Simulation summary

| compound | space group | system | method | remark | result | measured |
|---|---|---|---|---|---|---|
| HgTeSe2 | C2/m | sheet, 1 layer | rVV10 | - | formation energy 0.17 eV per atom | - |
| AuCaAs | P31m, No. 157 | substitutional germanium on the arsenic site (Ge$_\text{As}$) (next to 3 Au and 6 Ca), on 1 of 9 sublattice sites | DFT-PBEsol | - | density of states within about 0.4 eV of the Fermi level 0.216 states/eV per atom | - |
| D019 Ir$_{3}$W | - | substitutional lutetium on the tungsten site (Lu$_\text{W}$), on 1 of 6 sublattice sites | DFT-PBEsol | - | density of states within about 0.4 eV of the Fermi level 0.465 states/eV per atom | - |
| CuNi$_{2}$ | C2/c, No. 15 | (001)-oriented surface, d$_{slab}$ = 6.1 Å | DFT-PBEsol | - | density of states within about 0.2 eV of the Fermi level 1.706 states/eV per atom; spin polarisation near the Fermi level -77.67 %; largest spin moment on one atom 0.590 μB | - |
| CuPtSb | Cmce | - | r2SCAN+D3(BJ) | - | calculated band gap 0.00 eV | - |
| Ba2AgAu4Sb3 | C222 | Mg substituting for Au (site 3 of 3), 1 in 12 | DFT (r2SCAN) | - | substitution energy 0.40 eV | - |
| WSi$_{3}$C$_{4}$ | Cm, No. 8 | (010)-oriented surface, d$_{slab}$ = 6.2 Å | DFT (r2SCAN) | doubtful: the gap is so narrow that the bands may be crossed or inverted | calculated band gap 0.07 eV | - |
| Ti2Se3 | P21/m | (010) surface, 7.0 Å film | r2SCAN+D3(BJ) | - | electron affinity 4.82 eV | - |
| CrHf$_{2}$Si$_{2}$ | P4/mbm, No. 127 | neutral interstitial oxygen atom (O$_\text{i}$), supercell size: 30 atoms | DFT-PBEsol | - | density of states within about 0.4 eV of the Fermi level 0.562 states/eV per atom; spin polarisation near the Fermi level -0.09 %; net spin moment of the cell 3.163 μB; largest spin moment on one atom 1.141 μB | - |
| CoPdO$_{2}$ delafossite | - | (11-20)-oriented surface, d$_{slab}$ = 7.0 Å | PET-OMat-S (machine-learned potential) | - | surface energy 1.25 J/m² | - |
| Zr2TiNbN4 | P4mm | neutral Ti vacancy, 32-atom cell, from the pure elements | hybrid DFT (HSE06) | doubtful: it includes the strain energy of another functional's geometry | formation energy 2.41 eV | - |
| manganese | Cmcm, No. 63 | neutral interstitial hydrogen atom (H$_\text{i}$), supercell size: 24 atoms | DFT (LDA) | - | density of states within about 0.4 eV of the Fermi level 1.244 states/eV per atom | - |
| TlPdF3 | Pm-3m | In substituting for Tl, 1 in 8 | DFT-PBEsol | - | substitution energy 0.45 eV | - |
| Cu10Sn3 | P63/m | - | r2SCAN-L | - | density of states within about 0.4 eV of the Fermi level 0.225 states/eV per atom | - |
| SnVS$_{2}$Se$_{2}$ | P2/m, No. 10 | - | vdW-DF-C09 | - | net magnetic moment 0.12 μB per atom | - |
| HfBaSe$_{3}$ | Cmcm, No. 63 | (001)-oriented surface, d$_{slab}$ = 10.4 Å | WC | doubtful: it includes the strain energy of another functional's geometry | surface energy 0.38 J/m² | - |
| 2H ε-gallium selenide | - | substitutional titanium on the gallium site (Ti$_\text{Ga}$) (site 1 of 2), on 1 of 16 sublattice sites | r2SCAN+rVV10 | - | lattice constant a 3.770 Å; lattice constant c 16.07 Å; mean distance from the doped site to its 4 nearest neighbours 2.489 Å; change in volume per atom 0.772 % | - |
| Bi$_{2}$In$_{6}$SbSe$_{3}$ | C2/m, No. 12 | - | DFT (LDA) | - | density of states within about 0.4 eV of the Fermi level 0.341 states/eV per atom | - |
| TaTe2Br2 | C2/m | - | hybrid DFT (HSE06) | doubtful: it includes the strain energy of another functional's geometry | formation energy -0.60 eV per atom | - |
| Sn$_{2}$BeMgAs$_{4}$ | I-4, No. 82 | (100)-oriented surface, d$_{slab}$ = 11.6 Å | DFT (r2SCAN) | - | electron affinity 3.86 eV | - |
| SnInO$_{2}$ | C2/m, No. 12 | - | DFT (r2SCAN) | - | volume 15.8 Å³ per atom | - |
| Au$_{4}$Fe | - | (101) film, approximately 8 Å thick, {551} in cubic notation, with silver replacing the outermost gold | DFT-PBEsol | - | net magnetic moment 0.61 μB per atom | - |
| L12 Ru$_{3}$Nb | Pm-3m, No. 221 | substitutional hafnium on the niobium site (Hf$_\text{Nb}$), on 1 of 8 sublattice sites | DFT-PBEsol | - | density of states within about 0.4 eV of the Fermi level 1.120 states/eV per atom | - |
| YBaB$_{12}$ | Fm-3m, No. 225 | neutral yttrium vacancy defect (Vac$_\text{Y}$), 56-atom cell, chemical potentials of the pure elements | DFT-PBEsol | - | formation energy 4.29 eV | - |
| CoPtCuAl5 | P4mm | (110) surface, 6.0 Å film | HSE12s | - | calculated band gap 0.00 eV | - |
| TaSn$_{2}$TiS$_{8}$ | - | neutral sulfur vacancy defect (Vac$_\text{S}$) (next to 2 Sn and 1 Ti) in a sheet, supercell size: 36 atoms | r2SCAN+SOC | - | work function 5.77 eV | - |
| GaCuZr | P-6m2, No. 187 | (11-20)-oriented surface, d$_{slab}$ = 6.2 Å | DFT-PBEsol | - | work function 4.31 eV | - |
| GaAl6N3P4 | R3m | neutral Al vacancy (site 5 of 6), 42-atom cell | hybrid DFT (HSE06) | doubtful | net spin moment of the cell 1.06 μB | - |
| Co$_{3}$Fe$_{2}$ | R-3m, No. 166 | (10-11)-oriented surface, d$_{slab}$ = 8.5 Å | DFT (LDA) | not the ground state | net magnetic moment 1.99 μB per atom | - |
| AuNiNb$_{6}$ | Pm-3, No. 200 | - | vdW-DF-cx | - | density of states within about 0.4 eV of the Fermi level 1.180 states/eV per atom | - |
| Ir$_{3}$Ti$_{2}$Zr$_{3}$ | P6$_{3}$/mcm, No. 193 | substitutional iron on the iridium site (Fe$_\text{Ir}$), x_Fe = 16.7% | hybrid DFT (HSE06) | - | density of states within about 0.4 eV of the Fermi level 0.707 states/eV per atom | - |
| cinnabar-type mercuric oxide | - | - | r2SCAN+D3(BJ) | - | lattice constant a 3.588 Å; lattice constant c 8.761 Å | a = 3.577, c = 8.681 Å (diffraction) |